First-principles data

formula; symmetry; system; measured; method; volume per atom [Å^3/atom]
TlInTe5; #5; -; -; MACE-MPA-0 (machine-learned potential); 36.2
Mg2VO4; #227; moments aligned ferromagnetically; -; DFT (r2SCAN); 10.3
Co2Pt2SiGe; #187; -; -; MACE-MPA-0 (machine-learned potential); 13.4
ordered Cd0.5Zn0.5S; #156; +1.5% biaxial strain parallel to (0001); -; Stillinger-Weber (force field); 22.6
GaAlP2; P-4m2; +2% biaxial strain in the (001) plane; -; DFT-LDA; 20.4
Fe3Co3Si2; #160; +1% biaxial strain parallel to (0001); -; DFT-LDA; 10.5
HfSi; Cmmm; -; HfSi (Pnma): volume 16.97 Å³/atom (diffraction); DFT (PBEsol); 17.1
Zn4S3Se; Cmmm; -; -; PET-OMat-S (machine-learned potential); 17.4
Sr2GaSbO6; #225; -; -; DFT (PBEsol); 12.2
Y2ScInN4; R3m; -3% biaxial strain in the (0001) plane; -; DFT (PBEsol); 12.5
Na2PdC2; #164; -; -; PET-OMat-S (machine-learned potential); 18.5
TiSi2O6; #5; at 10 gigapascals; -; DFT (PBE); 11.8